1. BaAuSn, slab model of the (100) surface, approximately 10 Å thick, indexed in the unit cell of the ordered structure: HSE06 (remark: doubtful: this k-mesh is coarse for a metal) work function φ 3.03 eV
2. MgTaRh₂(100) surface in I4/mmm, 6.3 Å thick film: HISS calculated E_gap 0.00 eV
3. LiCu2Si in Fm-3m, Fe substituting for Cu, 1 in 16: r2SCAN substitutional energy 0.35 eV
4. CsCl-type YAl, Ta incorporated on the Y sublattice (Ta_Y), 1-in-16 replacement: PET-OMat-S (machine-learned potential) substitutional energy 1.93 eV
5. potassium hexachloromanganate(II) (K₄MnCl₆) in Im-3m, I incorporated on the Cl sublattice (I_Cl), 1-in-18 replacement: HSE06 substitutional energy 0.92 eV
6. Zr₂Ta₂MoC₅ in Cm, Sn incorporated on the Ta sublattice (Sn_Ta) (site 1 of 2), 1-in-6 replacement: r2SCAN density of states within about 0.4 eV of the Fermi energy 0.308 states/eV per atom
7. Ga₇N₃As₄ in R3: PET-OMAD-S (machine-learned potential) polycrystalline shear modulus in the Voigt-Reuss-Hill approximation 55.65 GPa, Hill-averaged Young's modulus 140.5 GPa, C11 185.4 GPa, C12 60.85 GPa, C13 47.80 GPa, C33 201.2 GPa
8. TiPt₈(100) surface in I4/mmm, 4.1 Å thick film: PET-OMAD-S (machine-learned potential) surface energy per unit area 2.44 J/m^2
9. SrAsH in P21/m: PBEsol lowest optical-branch frequency at the BZ center (negative for an imaginary mode) 60.27 cm⁻¹
10. HfIrCoAl in F-43m: r2SCAN magnetic moment 0.25 μ_B/atom
11. Co₂IrNi₃GeSi₅ in Pmm2: r2SCAN R at 589 nm 48.95 %, n at 589 nm 3.515, Im(ñ) at 589 nm 2.676, n at 193 nm 2.075, Im(ñ) at 193 nm 2.596
12. Sr₂Pt₆BSb in R-3m, P incorporated on the B sublattice (P_B), 1-in-4 replacement: BEEF-vdW density of states within about 0.4 eV of the Fermi energy 0.432 states/eV per atom
13. MgBi₂(100) surface in C2/m, 10.2 Å thick film: rVV10 density of states within about 0.2 eV of the Fermi energy 0.541 states/eV per atom
14. 3R β-CuCNS, Mo incorporated on the Cu sublattice (Mo_Cu), 1-in-8 replacement: MS0 (remark: doubtful: it includes the strain energy of another functional's geometry) substitutional energy 3.33 eV
15. Cd₄Hg₃S₆Se in R3m, neutral vacant Cd site (Va_Cd) (site 2 of 4), supercell of 42 atoms: r2SCAN+D3(BJ)-ATM (remark: doubtful: the moment doesn't fit the electron count, so bands are partly filled on this k-mesh) M_tot per cell 0.998 μB, maximum spin magnetic moment on a single atom 0.169 μB
16. Pb₆S₅Se in P-3m1, I incorporated on the S sublattice (I_S) (site 2 of 3), 1-in-15 replacement: r2SCAN calculated maximum bandgap in the neighbourhood of the Fermi energy 0.671 eV, calculated gap between the highest occupied and lowest unoccupied levels 0.000 eV
17. Ba₂Mg₁₇ in R-3m, K incorporated on the Ba sublattice (K_Ba), 1-in-4 replacement: PET-MAD-S 1.6 (machine-learned potential) substitutional energy 1.32 eV
18. wolframite-type MgMoO4 in P2/c, (010) surface, 17.1 Å film: WC calculated E_gap 2.70 eV [experiment: bulk MgMoO4 (C2/m): band gap = 4.97 eV (single crystal, optical absorption edge)]
19. Nb₃S₄ in P6₃/m, La incorporated on the Nb sublattice (La_Nb), 16.7% La substitution: AM05 density of states within about 0.4 eV of the Fermi energy 0.450 states/eV per atom
20. Ti₅Mo₃C₂N₂ in C2, neutral vacant Mo site (Va_Mo) (next to 1 C and 2 N), supercell of 36 atoms: BEEF-vdW density of states within about 0.4 eV of the Fermi energy 0.633 states/eV per atom
21. ordered In₀.₈Ga₀.₂As(100) surface in I-4, 14.2 Å thick film: HISS (remark: doubtful: it includes the strain energy of another functional's geometry) surface energy per unit area 1.00 J/m^2
22. SrCuMnSe₃(010) surface in P2₁/m, 5.9 Å thick film: r2SCAN magnetic moment 0.67 μ_B/atom
23. wurtz-kesterite Li₂CoSnS₄, Sb incorporated on the Co sublattice (Sb_Co), 1-in-4 replacement: r2SCAN M_tot per cell 8 μB, maximum spin magnetic moment on a single atom 2.373 μB
24. Hf₂Ta₂SSe₇ in P3m1, neutral vacant Se site (Va_Se) (site 4 of 7), supercell of 36 atoms: r2SCAN+D3(BJ) (remark: doubtful: the cell's symmetry or starting geometry may have kept it from a lower structure) density of states within about 0.4 eV of the Fermi energy 0.484 states/eV per atom